Simulation summary

## VCoSi [F-43m]
DFT-PBE results
E_form: -0.56 eV per atom

## Fe2P-type BaCl2
DFT-r2SCAN results
E_form: -2.95 eV per atom
lab value: BaCl2 (Pnma): formation enthalpy -855 kJ/mol (298 K)

## NbZrCN [P4/mmm, No. 123]
rSCAN results
remark: doubtful: it includes the strain energy of another functional's geometry
E_form: -1.19 eV per atom

## Ti3CdZnO8 [R3m, No. 160]
DFT-PBEsol results
E_form: -2.49 eV per atom

## ZrVS8 [P422]
DFT-PBEsol results
E_form: -0.73 eV per atom

## WTaSe4 [Pmmn, No. 59]
AM05 results
remark: doubtful: it includes the strain energy of another functional's geometry
E_form: -0.68 eV per atom

## In4AlGa3P8 [P3m1]
MACE-MPA-0 (machine-learned potential) results
E_form: -0.33 eV per atom

## beta-NaS [P6_3/mmc, No. 194]
PET-MAD-S 1.6 (machine-learned potential) results
E_form: -1.04 eV per atom
lab value: formation enthalpy -398 kJ/mol for Na2S2 (powder, 298.15 K, experimental value quoted from the National Bureau of Standards tables)

## marcasite-type FeP2 [Pnnm]
PET-OMat-S (machine-learned potential) results
E_form: -0.57 eV per atom
lab value: formation enthalpy -46 kcal/mol (298 K)

## tetragonal SnO
r2SCAN+rVV10 results
E_form: -1.45 eV per atom
lab value: formation enthalpy -67.7 kcal/mol (291 K)

## NbSn2 [Fddd]
r2SCAN+rVV10 results
remark: doubtful: it includes the strain energy of another functional's geometry
E_form: -0.16 eV per atom

## gamma-KNO3
revTPSS results
remark: doubtful: it includes the strain energy of another functional's geometry
E_form: -0.93 eV per atom
lab value: KNO3 (Pnma): formation enthalpy -492.5 kJ/mol (298 K)

## SnGeO4 [P-42_1m, No. 113]
PBE+D3(BJ) results
remark: doubtful: it includes the strain energy of another functional's geometry
E_form: -1.59 eV per atom

## CuLi3 [Pm-3m, No. 221]
DFT-PBEsol results
E_form: 0.06 eV per atom

## In4P3Sb [P-43m, No. 215]
DFT-PBEsol results
E_form: -0.13 eV per atom

## Fe2SnGe [P-6m2]
PET-OMat-S (machine-learned potential) results
E_form: -0.03 eV per atom

## Ba3MgZn2B3O9F3 [R3]
SevenNet-l3i5 (machine-learned potential) results
E_form: -2.72 eV per atom

## HfSrSb6 [P4/mmm, No. 123]
PET-OMat-S (machine-learned potential) results
E_form: -0.19 eV per atom

## Mo3WSe6Te2 [Pm, No. 6]
PBE+D3(BJ) results
E_form: -0.52 eV per atom

## GaSc4YN6 [P2/m, No. 10]
DFT-PBEsol results
E_form: -1.66 eV per atom

## Ni4GeSi3 [Pm, No. 6]
DFT-PBEsol results
E_form: -0.53 eV per atom

## Na3BSe3 [C2/c, No. 15]
DFT-PBEsol results
E_form: -0.77 eV per atom

## Fe2CoNi [P4/mmm]
DFT-PBEsol results
remark: doubtful: it includes the strain energy of another functional's geometry
E_form: 0.04 eV per atom

## TiZrGe2Si2 [C2, No. 5]
rSCAN results
remark: doubtful: it includes the strain energy of another functional's geometry
E_form: -0.46 eV per atom